With PBE0@PBE, we obtain for a (110) slab of GaP (17.3 Å slab) a theoretical minimum direct band gap of 3.060 eV. As measured, bulk GaP (F-43m) has a smallest direct gap of 2.78 eV (298 K, at zone centre). Calculations on ZnCdBe2Te4 (Cm) with DFT (PBEsol) yield a theoretical energy band gap of 1.76 eV. With SevenNet-0 (machine-learned potential), we obtain for neutral H at an interstitial site in hcp Ti (biaxially strained by +2.4% in the (0001) plane, supercell of 36 atoms, pure-element chemical potentials) an E_form of -1.00 eV. With DFT (PBE), we obtain for Bi on the Sn site in Sn2SiGeO8 (Immm) (25% Bi-doped) a theoretical widest DOS gap near the Fermi level EF of 0.239 eV and a theoretical E_LUMO − E_HOMO of 0.000 eV. Calculations on a neutral O monovacancy (site 3 of 4) in Zr3HfO8 (P-4m2) (simulation box of 48 atoms) with DFT (PBE) yield a largest atomic shift in the host crystal of 0.094 Å. Calculations on a (010) slab of GaIn2Sb3 (Imm2) (20.7 Å slab) with PW91 (remark: doubtful: the gap is so narrow that the bands may be crossed or inverted) yield a theoretical minimum direct band gap of 0.093 eV. With DFT (PBEsol), we obtain for Ni on the Pt site in Al3Pt2 (P-3m1) (1 of 12 replaced) a ΔE_sub of 1.08 eV. Calculations on the (11-20) surface of NaSn2As2 (R-3m) (6.1 Å film) with DFT (PBE) yield a workfunction of 4.37 eV. Calculations on a (100) slab of monoclinic AlGaO3 (C2/m) (11.7 Å slab) with DFT (PBEsol) yield an ionization potential (IP) of 6.84 eV. Calculations on a (11-20) slab of B82-AlZr2 (7.3 Å slab) with DFT (PBEsol) yield a surface energy γ of 1.88 J/m^2. Calculations on N on the O site (next to 1 Ge and 2 Si) in GeSiO4 (Pmn21) (6.25% N-doped) with DFT (PBEsol) yield a theoretical widest DOS gap near the Fermi level EF of 1.658 eV and a theoretical E_LUMO − E_HOMO of 0.427 eV. With DFT (PBEsol), we obtain for the (0001) surface of ilmenite-type ZnTiO3 (R-3) (13.8 Å film) a surface energy γ of 0.62 J/m^2. With PET-MAD-S 1.6 (machine-learned potential), we obtain for delafossite PdCoO2 (R-3m) a cell volume per atom of 10.2 Å^3/atom. Calculations on In6AuCuNi4 (Immm) with DFT (PBE) yield an avg. distance from Cu to its 10 NNs of 2.713 Å. With DFT (PBE), we obtain for a neutral Hf vacancy in Hf3GeO8 (P-43m) (24-atom cell, from the pure elements) an E_form of 16.48 eV. Calculations on neutral H at an interstitial site in Al2CTe (R3m) (28-atom host supercell, chemical potentials taken from the elemental phases) with PET-OMat-S (machine-learned potential) yield an E_form of -0.26 eV. With rSCAN, we obtain for a (11-20) slab of AlGaP2 (P3m1) (9.6 Å slab) an ionization potential (IP) of 5.94 eV. Calculations on As on the Si site (next to 3 Ge, 5 Mo and 2 Si) in Mo3GeSi5 (Fmm2) (1 of 15 replaced) with PET-OMAD-S (machine-learned potential) yield a ΔE_sub of 0.86 eV. Calculations on Zn2CuNi (Pmmm) with DFT (PBEsol) yield a density of states N(E) averaged over approximately EF ± 0.2 eV of 0.398 states/eV per atom. Calculations on a (100) slab of PbSiGe2 (Pmn21) (4.2 Å slab) with DFT-LDA yield an electron affinity of 4.21 eV. With DFT-LDA, we obtain for a (100) slab of Bi2Pt (I4/mmm) (5.1 Å slab) (remark: doubtful: it includes the strain energy of another functional's geometry) a surface energy γ of 0.88 J/m^2. Calculations on a thin (10-10)-oriented layer of MoTiN2 (about 7 Å thick, with carbon in place of the outermost nitrogen) with DFT (PBEsol) yield a workfunction of 4.51 eV. With DFT (PBEsol), we obtain for Bi substituting for As (site 3 of 5) in In2Ga3As5 (R3m) (6.67% Bi) an a-axis lattice constant of 4.151 Å, a c-axis length of 51.15 Å, an average nearest-neighbor distance at the 4-coordinate dopant site of 2.749 Å and a change in cell volume per atom of 2.203 %. With DFT (PBEsol), we obtain for a neutral Si vacancy (site 3 of 3) in GeSi7 (R3) (32-atom cell) a density of states N(E) averaged over approximately EF ± 0.4 eV of 0.185 states/eV per atom. With DFT-LDA, we obtain for a two-dimensional structure of Ge4SSeTe2 (P21/m) (2-layer-thick film) an ionization potential (IP) of 4.66 eV. With DFT (PBE), we obtain for Ga2Y (P6/mmm) a heat of formation of -0.66 eV atom⁻¹. When it is measured, the formation enthalpy is -204 kJ/mol (give or take 0.024, by direct synthesis calorimetry). With DFT (PBE), we obtain for Ga6NbTa (C2/m) a density of states N(E) averaged over approximately EF ± 0.2 eV of 0.179 states/eV per atom. Calculations on a sheet of BiAsSe2Te (R3m) (3 layers) with PBE+D3(BJ) yield a cleaving energy of 0.44 J/m^2. Calculations on Pd on the Ni site (site 2 of 2) in Ni2PtIrSi4 (Pm) (with 25% palladium and -1% equibiaxial strain parallel to (100) in the ordered crystal's frame) with DFT (PBE) yield a density of states N(E) averaged over approximately EF ± 0.4 eV of 0.275 states/eV per atom. With DFT (PBE), we obtain for the (11-20) surface of Ni3N (P6322) (6.9 Å film) a workfunction of 4.57 eV. Calculations on Sn3SiGe (Pm) with PET-OMat-S (machine-learned potential) yield a heat of formation of 0.09 eV atom⁻¹. Calculations on Si2GeO6 (C222) with PBE+D3 (remark: doubtful: the cell and its end members may not have kept one structure) yield a ΔE_mix vs. P6222 SiO2 and P6222 GeO2 of 3.108 meV atom⁻¹.